Calculated properties

When tetragonal neodymium iridium silicide NdIrSi$_3$ [I4mm, #107] is calculated with r²SCAN, the shear modulus is 70 GPa and the Young's modulus is 179 GPa.
We ran PBE on LuBO3 [Cm] and found that its formation energy is -2.97 eV/atom.
When tetragonal intermetallic VCoNi$_2$ [I4/mmm, #139] (spin-paired calculation) is calculated with r²SCAN, the shear modulus is 110 GPa and the Young's modulus is 289 GPa.
We ran PBE on rhombohedral BLi$_3$O$_3$ [R3m, #160] and found that its volume is 9.1 Å³/atom. As measured, BLi3O3 (P21/c) has a volume of 8.74 Å³/atom (diffraction).
When hexagonal cesium bismuth antimonide Cs$_6$BiSb [P-6, #174] is calculated with PBE, the formation energy is -0.35 eV/atom.
We ran r²SCAN+D3 on orthorhombic BrCl$_2$I [Aem2, #39] and found that its net magnetic moment is 0.00 μB/atom.
We ran r²SCAN+U on Cs2NiPdF6 [R-3m] and found that its largest atomic moment is 1.74 μB, its magnetisation is 0.14 T and its lead of parallel spins over the best other order is -71 meV per magnetic atom.
We ran r²SCAN on tetragonal thallium actinium sulfide TlAcS$_4$ [P4/nbm, #125] and found that its density is 5.76 g/cm³, its energy above competing phases is 52 meV/atom and its cohesive energy is 4.06 eV/atom.
We ran PBE on HgCd2I6 [F222] and found that its density is 3.11 g/cm³, its energy above competing phases is 12 meV/atom and its cohesive energy is 1.57 eV/atom.
We ran a learned potential, at 300 K with vibrations, on a structure that the potential relaxed and DFT didn't on tetragonal chromium iridium oxide Cr$_3$Ir$_4$O$_{14}$ [P4$_2$/mnm, #136] and found that its volume at 300 K with vibrations by a learned potential is 10.17 Å³ per atom.
When cubic intermetallic LiAcTl$_2$ [Fm-3m, #225] is calculated with r²SCAN, the volume is 29.4 Å³/atom.
When DyIrCuGe2 [No. 129] is calculated with PBE, the shear modulus is 33 GPa and the Young's modulus is 91 GPa.
When tetragonal lithium barium magnesium nitride Li$_2$BaMgN$_2$ [P-4m2, #115] is calculated with r²SCAN, the volume is 15.3 Å³/atom.
We ran r²SCAN on trigonal rubidium bismuth tin sulfide Rb$_2$Bi$_2$SnS$_6$ [P-3, #147] and found that its theoretical band gap is 1.66 eV.
When alpha-quartz O$_2$Si is calculated with r²SCAN, the volume is 12.6 Å³/atom. Experimentally, it has a volume of 12.55 Å³/atom (diffraction).
We ran r²SCAN on cubic hafnium iron antimonide HfFe$_4$Sb [F-43m, #216] and found that its largest atomic moment is 2.64 μB, its magnetisation is 1.21 T, its size of the spin polarisation at Fermi level is 85 % and its lead of parallel spins over the best other order is 108 meV per magnetic atom.
When K2LiDyBr6 [R3] is calculated with r²SCAN+rVV10, the density is 3.66 g/cm³ and the energy above competing phases is 71 meV/atom.
We ran r²SCAN on monoclinic Na$_2$O$_8$TeTi$_2$ [C2/m, #12] and found that its formation energy is -2.38 eV/atom.
We ran r²SCAN+rVV10 on orthorhombic CuF$_2$H$_2$MgO$_2$ [Fdd2, #43] and found that its net magnetic moment is 0.00 μB/atom.
When post-aragonite CO$_3$Sr is calculated with HSE06, the net magnetic moment is 0.00 μB/atom.
When rock-salt ErSb [Fm-3m] is calculated with r²SCAN+rVV10, the formation energy is -1.34 eV/atom. In the lab, it shows a formation enthalpy of -218 kJ/mol (direct-reaction calorimetry).
We ran scattering in proportion to the density of states in r²SCAN with spin-orbit coupling on orthorhombic strontium calcium silicide SrCaSi [Pnma, #62] (temperature: 300, doping: 20) and found that its Seebeck coefficient with 10²⁰ electrons per cm³ at 300 K, with scattering in proportion to the density of states is -20 μV/K and its Seebeck coefficient with 10²⁰ holes per cm³ at 300 K, with scattering in proportion to the density of states is 136 μV/K.
We ran r²SCAN on RbMnCrF6 [F-43m] and found that its volume is 14.6 Å³/atom.
When orthorhombic calcium magnesium phosphide Ca$_2$MgP$_2$ [Ibam, #72] is calculated with r²SCAN, the density is 2.34 g/cm³, the energy above competing phases is 49 meV/atom and the cohesive energy is 3.73 eV/atom.